- Sn4S5Se3 (No. 8): PET-MAD-S 1.6 (machine-learned potential) bulk modulus B 44 GPa
- RhRu5 (No. 25): GGA-PBEsol calculated band gap 0.0 eV
- tau-AlMn (P4/mmm): GGA-PBEsol atomic volume 13 Å^3/atom
- ZrSiC2 (P63mc), -1% biaxial strain in the (10-10) plane: HSE06@PBE (remark: doubtful: the k-points may have missed a band edge, or a crossing of bands) calculated minimum vertical band gap 1.392 eV
- Ga6Zn3Nb4Si3 (No. 25): GGA-PBEsol atomic volume 15 Å^3/atom
- Ti2Si3C5 (No. 160), +3% isotropic strain within the (0001) plane: MACE-MPA-0 (machine-learned potential) elastic strain energy 24.24 meV atom⁻¹, half-trace of the in-plane stress tensor (compression negative) 10.39 GPa
- wurtzite GaN (P63mc), +2.4% uniaxial strain along [1-100], other dimensions held: GGA-PBEsol min. optical phonon freq. at Γ (imag. as negative) 138.1 1/cm
- SiO2 (No. 180), at a pressure of 4 GPa: GGA-PBEsol mass per unit volume 2.475 g/cm³, average nearest-neighbor distance 1.606 Å, shortest distance between silicon and a neighbouring atom 1.606 Å; vs measured: SiO2 (β-quartz, P6222) at ambient pressure: density 2533 kg/m³ (high-temperature phase)
- CoFe3 (No. 65), +3% [010] uniaxial strain: GGA-PBE distance from Fe to its farthest first-shell neighbor 2.503 Å, average strain perpendicular to the loading direction -0.708 %
- ScI2 (No. 225): rev-vdW-DF2 calculated band gap 0.0 eV
- GaIn2Sc2N5 (No. 160): PET-OMat-S+D3(BJ) (machine-learned potential) (remark: without LO-TO splitting) highest phonon wavenumber at q = 0 (without LO–TO splitting) 631 1/cm
- rock-salt RbBr (Fm-3m), -1.5% biaxial strain in the (110) plane: GGA-PBE effective mass of electrons 0.38 m_e
- Cd2Ca (No. 139): GGA-PBE electronic density of states near the Fermi level (within about 0.2 eV) 0.459 states/eV per atom, mean Fermi speed 7.722 10⁵ m/s
- β-SiBr4, at a pressure of 0.5 GPa: r2SCAN+D3(BJ) lattice constant a 9.866 Å, lattice constant b 6.569 Å, lattice parameter c 9.957 Å, mass per unit volume 3.659 g/cm³, average nearest-neighbor distance 2.191 Å, minimum distance from Br to its nearest neighbors 2.189 Å; vs measured: SiBr4 (P21/c): a = 10.285, b = 6.763, c = 10.377 Å (single crystal, 271 K, single-crystal X-ray diffraction, on the paper's own axes); SiBr4 (phase not stated) at ambient pressure: density 3.292 g/cm³ (194 K, solid)
- PdAu3Sn (P3m1): r²SCAN electronic density of states near the Fermi level (within about 0.2 eV) 0.400 states/eV per atom
- AlCr2As (No. 4), -3% isotropic strain within the (100) plane: rSCAN electronic density of states near the Fermi level (within about 0.2 eV) 0.617 states/eV per atom, spin polarization around the Fermi energy 16.46 %, largest single-site spin moment (m_max) 1.792 μB